{"formula": "cuprite (red copper oxide)", "case": "under biaxial strain of +2.4% in the (110) plane", "xc": "DFT (PBEsol)", "remark": "without LO-TO splitting", "ω_max(Γ) [cm^-1]": 657, "experiment": "unstrained Cu2O (cuprite, Pn-3m): highest zone-centre phonon = 605 cm⁻¹ (single crystal, infrared reflectance with Kramers-Kronig transformation)"}
{"formula": "Pt2ZnSn", "sg": "F-43m", "case": "at 16 GPa", "xc": "DFT (PBE)", "near-Fermi-level density of states (DOS, window half-width ≈ 0.2 eV) [states/eV per atom]": 0.455, "mean Fermi velocity ⟨v_F⟩ [10⁵ m/s]": 7.422}
{"formula": "Pb2CaTa3O9", "sg": "P4/mmm", "case": "under biaxial strain of +0.5% in the (001) plane", "xc": "PET-MAD-S 1.6 (machine-learned potential)", "energy relative to the unstrained structure [meV/atom]": 0.819, "average in-plane stress (tensile positive) [GPa]": 1.973}
{"formula": "Ga2AlN3", "sg": "P3m1", "xc": "SevenNet-0 (machine-learned potential)", "elastic modulus C44 [GPa]": 78.79, "Hill-averaged Poisson ratio": 0.289, "hardness (Vickers, empirical estimate) [GPa]": 13.90, "polycrystalline longitudinal sound velocity [km/s]": 7.818, "speed of sound (shear waves, polycrystal) [km/s]": 4.258, "Debye characteristic temperature from elastic data [K]": 629.0}
{"formula": "ZrTiV2N4", "sg": "P2/m", "case": "under biaxial strain of -2.4% in the (001) plane", "xc": "DFT (r2SCAN)", "remark": "doubtful", "near-Fermi-level density of states (DOS, window half-width ≈ 0.2 eV) [states/eV per atom]": 0.497, "energy relative to the unstrained structure [meV/atom]": 19.47, "average in-plane stress (tensile positive) [GPa]": -13.46}
{"formula": "LaPt5", "sg": "P6/mmm", "case": "uniaxial [1-100] strain of +0.8%", "xc": "PET-OMAD-S (machine-learned potential)", "energy relative to the unstrained structure [meV/atom]": 0.657, "axial stress under uniaxial loading (tensile positive) [GPa]": 1.365}
{"formula": "In2TeS", "sg": "P4/mmm", "xc": "PET-OMAD-S (machine-learned potential)", "E_form [eV atom⁻¹]": -0.31}
{"formula": "rock-salt GeC", "sg": "Fm-3m", "case": "-3% biaxial strain in the (001) plane", "xc": "DFT (PBEsol)", "average volume per atom [Å3/atom]": 9.9}
{"formula": "CuScPCl", "sg": "R3m", "case": "on the lattice of CuScAsCl", "xc": "PBE+D3(BJ)", "remark": "doubtful", "near-Fermi-level density of states (DOS, window half-width ≈ 0.2 eV) [states/eV per atom]": 0.674}
{"formula": "Au3Zn3SnGe", "sg": "Pm", "xc": "DFT (PBEsol)", "near-Fermi-level density of states (DOS, window half-width ≈ 0.2 eV) [states/eV per atom]": 0.308}
{"formula": "Zn4Te3S", "sg": "P-43m", "case": "-0.8% biaxial strain in the (001) plane", "xc": "PBE+D3(BJ)", "effective mass of electrons [m_e]": 0.10}
{"formula": "Zn2SSe", "sg": "P-4m2", "case": "-2.4% biaxial strain in the (001) plane, other dimensions held", "xc": "DFT (PBEsol)", "static relative permittivity": 9.1}
{"formula": "hafnium(III) nitride", "sg": "P6_3/mmc", "xc": "DFT (PBE)", "remark": "without LO-TO splitting", "ω_max(Γ) [cm^-1]": 642}
{"formula": "WMoO6", "sg": "Amm2", "xc": "DFT (PBEsol)", "computed smallest valence-to-conduction band gap at the same k-point [eV]": 1.470}
{"formula": "MgZn2O3", "sg": "Imm2", "case": "uniaxial [010] strain of +2%", "xc": "HSE06@PBE", "computed smallest valence-to-conduction band gap at the same k-point [eV]": 3.120, "experiment": "MgZn2O3 (alloy, P63mc): band gap = 3.99 eV (film, optical transmission)"}
{"formula": "Hf2TiCN2", "sg": "I4mm", "case": "under biaxial strain of -1% in the (001) plane", "xc": "DFT (PBEsol)", "average volume per atom [Å3/atom]": 10.9}
{"formula": "Cd4TeS3", "sg": "P-43m", "xc": "PET-MAD-S 1.6+D3(BJ) (machine-learned potential)", "average volume per atom [Å3/atom]": 27.2}
{"formula": "divanadium hydride", "sg": "C2/m", "xc": "DFT (PBEsol)", "average volume per atom [Å3/atom]": 9.3}
{"formula": "Ba2Bi", "sg": "I4/mmm", "case": "under biaxial strain of -1% in the (001) plane", "xc": "DFT (PBE)", "average volume per atom [Å3/atom]": 45.7}
{"formula": "Sn2SeH2", "sg": "C2/m", "xc": "rev-vdW-DF2", "average Se-site bond length (3 nearest neighbors) [Å]": 2.812}
{"formula": "Ba2ZrTiO6", "sg": "P4/mmm", "xc": "optB88-vdW", "remark": "doubtful", "hole conductivity effective mass (directional harmonic mean) [m_e]": 1.293}
{"formula": "AlIr", "sg": "R-3m", "xc": "PBE+rVV10L", "average volume per atom [Å3/atom]": 14.3}
{"formula": "BaBVO5", "sg": "P3_221", "xc": "DFT (r2SCAN)", "maximum local spin moment [μ_B]": 0.000}
{"formula": "half-Heusler LiMgBi", "xc": "DFT (r2SCAN)", "average volume per atom [Å3/atom]": 26.0}
{"formula": "K2CrMnF8", "sg": "P2_1/c", "xc": "PBE+U", "maximum local spin moment [μ_B]": 3.840}
{"formula": "LaSO", "sg": "Cmce", "xc": "PET-OMAD-S (machine-learned potential)", "average volume per atom [Å3/atom]": 19.2, "experiment": "volume = 19.43 Å³/atom (diffraction)"}
{"formula": "NbP", "sg": "I41md", "xc": "DFT (PBE)", "average volume per atom [Å3/atom]": 16.0}
{"formula": "Li2GeWO6", "sg": "R-3", "case": "under biaxial strain of +3.6% in the (10-10) plane", "xc": "GW (G0W0@PBEsol)", "computed E_g [eV]": 3.63}
{"formula": "GeBiSbS4", "case": "2D slab, biaxial in-plane strain ε = +1.6%", "xc": "LAK", "remark": "doubtful", "valence band maximum below the vacuum level [eV]": 6.23}
{"formula": "lithium hexafluoromanganate(IV)", "sg": "P-31c", "xc": "MACE-MPA-0 (machine-learned potential)", "average volume per atom [Å3/atom]": 11.1, "experiment": "Li2MnF6 (P-3m1): volume = 10.44 Å³/atom (diffraction)"}
{"formula": "orthorhombic perovskite barium lead oxide", "case": "initial structure: C2/m", "xc": "DFT (PBE)", "average volume per atom [Å3/atom]": 17.0, "experiment": "volume = 15.44 Å³/atom (diffraction)"}
{"formula": "Cs2RbI3", "sg": "I4/mmm", "case": "uniaxial [001] strain of -1.5%", "xc": "DFT (PBE)", "average volume per atom [Å3/atom]": 58.5}